| compound | space group | system | theory | remark | result | experiment |
|---|---|---|---|---|---|---|
| Sr2AgAuBi2 | P-6m2 | - | PET-OMAD-S (machine-learned potential) | - | formation energy -0.68 eV/atom | - |
| orthorhombic PdS2 | Pbca | sheet, 2 layers | optB88-vdW | - | electron affinity 4.80 eV | - |
| TiO2-II | Pbcn | neutral Ti vacancy, 24-atom cell | DFT-PBEsol | - | net spin moment of the cell 4 μB; largest spin moment on one atom 0.540 μB | - |
| Bi2Te2S | R3m | 2D slab, 1 layer | DFT (LDA) | doubtful | ionization potential 5.42 eV | - |
| SnSi2CGe2 | Imm2 | (100) face, 5.8 Å film | DFT-PBE | - | work function 4.73 eV | - |
| tetragonal SrC2 | I4/mmm | - | DFT (r2SCAN) | - | lattice constant a 4.101 Å; lattice constant c 6.806 Å | a = 4.114, c = 6.766 Å (diffraction) |
| In3PAsSb | P3m1 | - | DFT-PBEsol | - | bulk modulus 53 GPa | - |
| LaYP2O8 | I-4m2 | - | DFT (r2SCAN) | - | lattice constant a 7.067 Å; lattice constant c 6.173 Å | - |